GGA-PBEsol predicts that TaNb2P3 [P-6m2, No. 187] (remark: doubtful) has a near-Fermi-level density of states (DOS, window half-width ≈ 0.2 eV) of 0.210 states/eV per atom.
HSE gives MgGeN2 [P2_1/c, No. 14] (+1% biaxial strain in the (010) plane) a theoretical lowest direct band-gap energy E_dir of 3.667 eV. In experiments on MgGeN2 (Pna21), the band gap is 4.28 eV (film, optical transmittance).
r²SCAN predicts that Rb2CoNi3F10 [P-1, No. 2] has a largest single-site spin moment (m_max) of 2.830 Bohr magnetons.
PW91 predicts that ordered Hf0.5Ti0.5N [P4/mmm, No. 123] (+3.6% shear strain between [100] and [001]) has a near-Fermi-level density of states (DOS, window half-width ≈ 0.2 eV) of 0.418 states/eV per atom, a Fermi velocity averaged over the Fermi surface of 7.156 10⁵ m/s, an elastic strain energy of 5.732 meV per atom and a τ of 4.908 GPa.
MACE-MPA-0 (machine-learned potential) predicts that ordered InP0.2As0.8 [I-4, No. 82] has a B_0 of 57 GPa.
GGA-PBEsol gives Ni2PtPd [C2/m, No. 12] an average volume per atom of 13 Å³ per atom.
LDA gives Li2AsCl [P-6m2, No. 187] a theoretical band gap of 0.0 eV.
PBE0 predicts that GaYSb2 [P3m1, No. 156] has a theoretical lowest direct band-gap energy E_dir of 1.306 eV.